| compound | symmetry | case | theory | remark | result | measured |
|---|---|---|---|---|---|---|
| BaAg2S2 | P-3m1 | -1.5% biaxial strain in the (10-10) plane | PBE+D3(BJ) | - | computed VBM–CBM gap 0.9 eV | - |
| TiSn3O6 | P4/mmm, no. 123 | - | r2SCAN0 | - | computed Eg^dir 3.323 eV | - |
| HfZr2NbO8 | Pmm2, no. 25 | - | PBEsol | - | crystal density 7.446 g/cm³; mean NN distance 2.062 Å; unit-cell edge length a 3.564 Å; b lattice parameter 3.564 Å; cell length c 10.21 Å; ⟨d⟩ from the Nb site to its 4 NNs 2.042 Å | - |
| lithium niobite (LiNbO2) | - | +1% biaxial strain in the (0001) plane | PBEsol | - | minimum optical phonon frequency ω_min at the Γ point (imaginary modes negative) 68.49 1/cm | - |
| Pd5Al3 | Pbam | -3% biaxial strain in the (010) plane | PET-OMat-S (machine-learned potential) | - | mean atomic volume 14 A^3/atom | - |
| ordered ZrS1.5Te0.5 | P3m1, no. 156 | +3% biaxial strain in the (0001) plane, other dimensions held | PBE+D3(BJ) | - | mean NN distance 2.654 Å; minimum distance from S to its nearest neighbors 2.543 Å; longest S–neighbour distance in the first coordination sphere 2.630 Å | - |
| HfZr | Cmmm | - | MS2 | - | electronic density of states near the Fermi level (within about 0.2 eV) 1.550 states/eV per atom | - |
| CoNi2Al2 | Imm2, no. 44 | - | MACE-MPA-0 (machine-learned potential) | - | formation energy -0.3 eV/atom | - |
| KNaFeF4 | I4mm, no. 107 | at 3 GPa | vdW-DF2 | - | largest local spin magnetic moment μ_spin 3.515 μ_B | - |
| Cu2CoSnSe4 | C2, no. 5 | +2% biaxial strain in the (001) plane | SevenNet-0 (machine-learned potential) | - | mean atomic volume 24 A^3/atom | unstrained Cu2CoSnSe4 (I-42m): volume = 22.72 Å³/atom (diffraction) |
| CuMgS2 | C2/m, no. 12 | - | PBEsol | - | crystal density 3.734 g/cm³; mean NN distance 2.362 Å; unit-cell edge length a 6.890 Å; b lattice parameter 3.401 Å; cell length c 5.973 Å; β (conventional cell) 105.1 ° | - |
| NiSi2 | Fm-3m, no. 225 | +1.8% shear strain between [001] and [110] | GFN1-xTB (tight binding) | - | strain energy 0.360 meV/atom; σ_shear 0.359 GPa | - |
| Sn2Si7C | P1, no. 1 | - | SevenNet-l3i5 (machine-learned potential) | doubtful: it relaxed to a cell whose proportions differ from the given one's by over 8% | formation energy 0.2 eV/atom | - |
| hexagonal Na3Sb | P6_3/mmc, no. 194 | - | PBEsol | - | compression modulus 20 GPa | - |
| Cd2Ni2Ta2O9 | P-3c1, no. 165 | - | PBE+U | - | net magnetic moment μ 0.3 μ_B/atom | - |
| Ba2CuB6O12 | R-3 | - | PBE | doubtful: it includes the strain energy of another functional's geometry | formation energy -2.4 eV/atom | - |
| MnCoGa2 | Fm-3m | - | LDA | - | mean atomic volume 11 A^3/atom | volume = 12.47 Å³/atom (diffraction) |
| Ca4Fe3C5 | C2/m, no. 12 | - | PBE | - | formation energy 0.0 eV/atom | - |
| Nb2O5 | Pbam, no. 55 | - | PBE | - | mean atomic volume 18 A^3/atom | Nb2O5 (C2/c): volume = 11.91 Å³/atom (diffraction) |
| γ-Si3N4 | - | at 6 GPa | PET-MAD-S 1.6 (machine-learned potential) | - | mean atomic volume 8 A^3/atom | Si3N4 (P63/m) at ambient pressure: volume = 10.39 Å³/atom (150 K, diffraction) |
| BiVO4 | P2/m | - | PBE | - | minimum optical phonon frequency ω_min at the Γ point (imaginary modes negative) -437.7 1/cm | - |
| LaCu3Sn2 | P6/mmm, no. 191 | - | PET-OMat-S (machine-learned potential) | - | formation energy -0.2 eV/atom | - |
| Lu2GaAlO6 | P-6m2, no. 187 | - | LDA | - | formation energy -3.4 eV/atom | - |
| TiMg | R-3m, no. 166 | - | r2SCAN | - | electronic density of states near the Fermi level (within about 0.2 eV) 0.740 states/eV per atom | - |
| HfZrO4 | P-4m2 | +2.4% shear strain between [001] and [110] | HSE06@PBE | - | computed Eg^dir 6.411 eV | - |
| HfIr2NiSi4 | Pm, no. 6 | - | PBEsol | - | electronic density of states near the Fermi level (within about 0.2 eV) 0.513 states/eV per atom | - |
| Bi5Sb3 | R3m, no. 160 | - | PW91 | - | formation energy 0.0 eV/atom | - |
| HfZr2TiO8 | Amm2 | - | LAK | - | computed Eg^dir 3.407 eV | - |
| CrMoO6 | Amm2, no. 38 | - | rev-vdW-DF2 | - | mean atomic volume 12 A^3/atom | - |
| PbGeO4 | Cmmm, no. 65 | - | LDA | without LO-TO splitting | highest phonon wavenumber at q = 0 (without LO–TO splitting) 731 1/cm | - |
| Hf2Ti3Mo3N8 | Pm, no. 6 | at 5 GPa | r2SCAN | - | electronic density of states near the Fermi level (within about 0.4 eV) 0.351 states/eV per atom | - |
| TiSiC2 | P6_3mc, no. 186 | +3% biaxial strain in the (0001) plane | GW (G0W0@PBEsol) | - | computed VBM–CBM gap 1.8 eV | - |